With r2SCAN, we obtain for Ti6InBi in Pm-3 an electronic density of states near the Fermi level (within about 0.2 eV) of 1.590 states/eV per atom, a modulus of rigidity (Hill average) of 28.12 GPa, a Young's modulus E in the Hill approximation of 78.02 GPa, a C<sub>11</sub> of 208.2 GPa, a C<sub>12</sub> of 69.14 GPa and a C<sub>44</sub> of 13.71 GPa.
With HSE12s, we obtain for Ti2FePd9 in P4/mmm a magnetic moment per atom of 0.4 μ_B/atom.
With SCAN, we obtain for ordered BeGe<sub>0.5</sub>Si<sub>0.5</sub>Bi<sub>2</sub> in No. 82 an electronic density of states near the Fermi level (within about 0.2 eV) of 0.049 states/eV per atom.
Calculations on C11b NbSi<sub>2</sub> in No. 139 (+6.75% [100]/[001] shear strain) with r2SCAN yield an electronic density of states near the Fermi level (within about 0.2 eV) of 0.299 states/eV per atom, a mean magnitude of the group velocity on the Fermi surface of 7.087 10⁵ m/s, a ΔE vs. the undeformed cell of 38.80 meV/atom and a shear stress component of 12.66 GPa.
With PBEsol, we obtain for KLaNb2O6 in I-42m an E<sub>form</sub> of -2.9 eV per atom.
Calculations on TiRuRhIn in F-43m with PET-OMat-S (machine-learned potential) yield a bulk modulus B of 183 GPa.
Calculations on Nb<sub>7</sub>Co in No. 229 with PET-OMat-S (machine-learned potential) yield a bulk modulus B of 178 GPa.
Calculations on RhPd in No. 141 ([001] axis strained uniaxially by +2%) with LAK yield an electronic density of states near the Fermi level (within about 0.2 eV) of 1.647 states/eV per atom and a mean magnitude of the group velocity on the Fermi surface of 3.057 10⁵ m/s.
Calculations on Mn<sub>2</sub>Co<sub>3</sub>NiAu<sub>2</sub>N in No. 42 (-2.25% isotropic strain within the (001) plane) with PBEsol yield an electronic density of states near the Fermi level (within about 0.2 eV) of 0.716 states/eV per atom, a spin polarization near the Fermi level of -23.76 %, a largest local magnetic moment (spin contribution) of 2.608 μ_B, a ΔE vs. the undeformed cell of 11.96 meV/atom and a mean in-plane stress (negative in compression) of -7.788 GPa.
Calculations on LaCo2As2 in I4/mmm with PBEsol yield a volumetric mass density of 8.137 g/cm^3, a mean nearest-neighbour distance of 2.491 Å, a unit-cell edge length a of 4.027 Å, a lattice parameter c of 10.23 Å and a mean distance between the lanthanum site and the 16 closest atoms of 3.216 Å. Experiment gives it a = 4.054 Å (295 K, powder X-ray diffraction).
Calculations on V<sub>3</sub>FeAl<sub>2</sub>C<sub>2</sub> in No. 156 (-2% isotropic strain within the (0001) plane) with SOGGA yield an electronic density of states near the Fermi level (within about 0.2 eV) of 0.507 states/eV per atom, a spin polarization near the Fermi level of -17.65 % and a largest local magnetic moment (spin contribution) of 1.476 μ_B.
With MACE-MPA-0 (machine-learned potential), we obtain for Mg<sub>2</sub>NiCd in No. 225 an E<sub>form</sub> of -0.1 eV per atom.
With HSE06, we obtain for Ca<sub>3</sub>MgZn<sub>2</sub>N<sub>2</sub>As<sub>2</sub> in No. 6 a theoretical band gap of 1.2 eV.
Calculations on Pb<sub>3</sub>Si<sub>3</sub>N<sub>8</sub> in No. 174 (in the Ge<sub>3</sub>Si<sub>3</sub>N<sub>8</sub> lattice) with PET-OMAD-S (machine-learned potential) yield a C<sub>44</sub> of 3.38 GPa and a polycrystalline Poisson's ratio ν (Hill average) of 0.431.
With r2SCAN, we obtain for LaIn<sub>2</sub>BiSe<sub>4</sub> in No. 10 (-1.2% isotropic strain within the (010) plane) a unit-cell edge length a of 7.396 Å, a lattice parameter b of 4.364 Å, a lattice parameter c of 7.865 Å, a volumetric mass density of 6.159 g/cm^3, a mean nearest-neighbour distance of 3.043 Å and a minimum distance from In to its nearest neighbors of 3.202 Å.
Calculations on K2LaYO4 in P2/m with r2SCAN (remark: doubtful) yield an electron band mass of 0.75 m0.
With MACE-MPA-0+D3(BJ) (machine-learned potential), we obtain for W3S2Se2Te2 in P3m1 (-2% biaxial strain in the (0001) plane) a cell volume per atom of 21 Å³/atom.
Calculations on SrMoF<sub>6</sub> in No. 225 with WC yield a C<sub>44</sub> of 3.71 GPa, a largest local magnetic moment (spin contribution) of 1.619 μ_B and a polycrystalline Poisson's ratio ν (Hill average) of 0.354.
Calculations on NaLiRaSnS<sub>4</sub> in No. 82 with M06-2X yield a theoretical band gap of 5.9 eV.
Calculations on C4H5N3O5 in P-1 with r2SCAN+D3(BJ) yield a unit-cell edge length a of 6.193 Å, a lattice parameter b of 6.834 Å, a lattice parameter c of 8.122 Å, a volumetric mass density of 1.828 g/cm^3, a mean nearest-neighbour distance of 1.137 Å and a minimum distance from H to its nearest neighbors of 0.972 Å. As measured, it has a = 6.302, b = 6.923, c = 8.233 Å (single crystal, 170 K, single-crystal X-ray diffraction, on the paper's own axes).
Calculations on LaLuO<sub>3</sub> in No. 156 (+1.6% isotropic strain within the (11-20) plane) with vdW-DF-C09 (remark: doubtful) yield an electron band mass of 1.50 m0.
Calculations on VNi<sub>3</sub> in No. 194 (in the VCu<sub>3</sub> lattice) with OFR2 yield an electronic density of states near the Fermi level (within about 0.2 eV) of 1.063 states/eV per atom and a largest local magnetic moment (spin contribution) of 0.744 μ_B.
With r2SCAN+rVV10, we obtain for Cu<sub>2</sub>NiSn in No. 123 ([110] axis strained uniaxially by -3%) (remark: doubtful) a ΔE vs. the undeformed cell of 7.823 meV/atom.
With evGW@r2SCAN, we obtain for SrAg<sub>2</sub>GeS<sub>2</sub>Se<sub>2</sub> in No. 1 a theoretical band gap of 1.3 eV.